Computed values

CGeV2 [R3m, rhombohedral] by r2SCAN meta-GGA → resistivity from phonons at 300 K (in the basal plane) 23.05 μΩ cm, resistivity from phonons at 300 K (along c) 41.73 μΩ cm, electron-phonon coupling constant λ 0.414, electrons' mean free path at 300 K 5.625 nm; vs lab value: CGeV2 (P63/mmc): resistivity 21 μΩ cm (295 K)
AgCd [I4_1/amd, tetragonal], lattice fixed to that of AuAg by DFT (PBEsol) → resistivity from phonons at 300 K (in the basal plane) 2.886 μΩ cm, resistivity from phonons at 300 K (along c) 3.188 μΩ cm, electron-phonon coupling constant λ 0.222, electrons' mean free path at 300 K 29.42 nm; vs lab value: unstrained AgCd (Pm-3m): resistivity 6.6 μΩ cm (298 K)
AuCa2Pt [P4/mmm, tetragonal] by r2SCAN meta-GGA → resistivity from phonons at 300 K (in the basal plane) 11.33 μΩ cm, resistivity from phonons at 300 K (along c) 12.10 μΩ cm, electron-phonon coupling constant λ 0.303, electrons' mean free path at 300 K 12.27 nm
ordered W0.5Mo0.5Pd2 [P4/mmm, tetragonal] by DFT (PBEsol) (remark: doubtful) → resistivity from phonons at 300 K (in the basal plane) 9.729 μΩ cm, resistivity from phonons at 300 K (along c) 15.86 μΩ cm, electron-phonon coupling constant λ 0.456, electrons' mean free path at 300 K 7.932 nm
CaCdYZn [P4mm, tetragonal] by r2SCAN meta-GGA → resistivity from phonons at 300 K (in the basal plane) 24.09 μΩ cm, resistivity from phonons at 300 K (along c) 42.19 μΩ cm, electron-phonon coupling constant λ 0.424, electrons' mean free path at 300 K 5.374 nm
NbCuZn2 [P4/mmm] by r2SCAN meta-GGA → resistivity from phonons at 300 K (in the basal plane) 7.706 μΩ cm, resistivity from phonons at 300 K (along c) 15.14 μΩ cm, electron-phonon coupling constant λ 0.297, electrons' mean free path at 300 K 12.03 nm
Ru3Ta2Y [P4/mmm, tetragonal] by r2SCAN meta-GGA → resistivity from phonons at 300 K (in the basal plane) 51.23 μΩ cm, resistivity from phonons at 300 K (along c) 71.50 μΩ cm, electron-phonon coupling constant λ 0.777, electrons' mean free path at 300 K 5.612 nm
BaZnSnSi2 [I-4m2] by r2SCAN meta-GGA → resistivity from phonons at 300 K (in the basal plane) 29.18 μΩ cm, resistivity from phonons at 300 K (along c) 439.6 μΩ cm, electron-phonon coupling constant λ 0.894, electrons' mean free path at 300 K 5.053 nm
YTiPt [P4/nmm], on the lattice of YScPt by r2SCAN meta-GGA → resistivity from phonons at 300 K (in the basal plane) 61.45 μΩ cm, resistivity from phonons at 300 K (along c) 113.6 μΩ cm, electron-phonon coupling constant λ 0.559, electrons' mean free path at 300 K 2.426 nm
CuLaO3 [R-3c, rhombohedral], -2.4% strain applied along the [0001] axis by DFT (PBEsol) → resistivity from phonons at 300 K (in the basal plane) 26.46 μΩ cm, resistivity from phonons at 300 K (along c) 24.82 μΩ cm, electron-phonon coupling constant λ 0.328, electrons' mean free path at 300 K 7.240 nm
PtRu2 [I4/mmm, tetragonal] by r2SCAN meta-GGA → resistivity from phonons at 300 K (in the basal plane) 6.769 μΩ cm, resistivity from phonons at 300 K (along c) 13.34 μΩ cm, electron-phonon coupling constant λ 0.409, electrons' mean free path at 300 K 7.636 nm
YMo5 [P4/mmm], on the lattice of ScMo5 by r2SCAN meta-GGA → resistivity from phonons at 300 K (in the basal plane) 10.38 μΩ cm, resistivity from phonons at 300 K (along c) 23.26 μΩ cm, electron-phonon coupling constant λ 0.440, electrons' mean free path at 300 K 7.407 nm